First-principles data

Task: estimate the r²SCAN result for monoclinic YLuMg2P2O2 (#10).
Answer: atomic volume 17.3 Å3/atom

Q: What does PET-MAD-S 1.6 (machine-learned potential) give for Hf5ZrSe8 (P1) (-1% uniaxial strain along [001])?
A: The atomic volume is 22.0 Å3/atom.

Task: estimate the HSE03 result for PdSi2 (Fm-3m) (remark: doubtful: it includes the strain energy of another functional's geometry).
Answer: structural energy difference relative to the C2/m form -4.74 meV/atom

Task: estimate the SevenNet-l3i5 (machine-learned potential) result for Zn2SiO4 (I-42d).
Answer: atomic volume 11.8 Å3/atom
Experiment gives Zn2SiO4 (R-3) a volume of 12.42 Å³/atom (diffraction).

Task: estimate the PBEsol+DMFT result for TiCo4Cu (F-43m) (on the lattice of TiCo4Pt).
Answer: largest persistent d-electron local moment in the paramagnet 0.565 μ_B, maximum equal-time d-shell moment 1.627 μ_B and mass enhancement factor 1.938

Q: What does vdW-DF-C09 give for Hf7Mo (I4/mmm)?
A: The electronic DOS in a window of about ±0.2 eV centered on the Fermi energy is 1.474 states/eV per atom.

Q: What does AK13 give for rhombohedral nickel chromium tin oxide NiCr2SnO6 (#146)?
A: The calculated band-gap energy is 1.93 eV.

Task: estimate the GGA-PBEsol result for orthorhombic Zr2Co2Ag intermetallic (#71) (using the Zr2Co2Cu cell parameters).
Answer: electronic DOS in a window of about ±0.2 eV centered on the Fermi energy 0.859 states/eV per atom

Task: estimate the HSE result for monoclinic magnesium mercury oxide Mg2HgO3 (#10).
Answer: calculated direct band gap 1.096 eV

Task: estimate the r²SCAN result for rhombohedral Pb4SnSe3Te2 (#160) (-0.75% equibiaxial strain in (11-20)).
Answer: calculated direct band gap 0.547 eV

Task: estimate the vdW-DF-cx result for Ti3MoC4 (R-3m) (remark: doubtful: it includes the strain energy of another functional's geometry).
Answer: formation energy from the elements -0.77 eV per atom

Q: What does HSE give for body-centered tetragonal In?
A: The electronic DOS in a window of about ±0.2 eV centered on the Fermi energy is 0.358 states/eV per atom and the ⟨vF⟩ is 18.20 10⁵ m/s.

Q: What does r²SCAN give for trigonal Cd5ZnS3Se3 (#156) (-2.25% equibiaxial strain in (10-10))?
A: The atomic volume is 25.6 Å3/atom.

Task: estimate the WC result for PtCuGaCd (F-43m).
Answer: electronic DOS in a window of about ±0.2 eV centered on the Fermi energy 0.305 states/eV per atom and ⟨vF⟩ 10.73 10⁵ m/s

Task: estimate the r²SCAN result for hexagonal TaWIr6 intermetallic (#187) (+2% equibiaxial strain in (0001)).
Answer: atomic volume 15.1 Å3/atom

Q: What does r²SCAN give for orthorhombic La5P4S (#71)?
A: The electronic DOS in a window of about ±0.2 eV centered on the Fermi energy is 0.229 states/eV per atom, the Hill shear modulus is 47.27 GPa, the E_VRH is 117.9 GPa, the isotropic Poisson ratio (VRH) is 0.247, the aggregate compressional wave velocity VP is 5.233 km s⁻¹ and the polycrystalline transverse sound velocity is 3.032 km s⁻¹.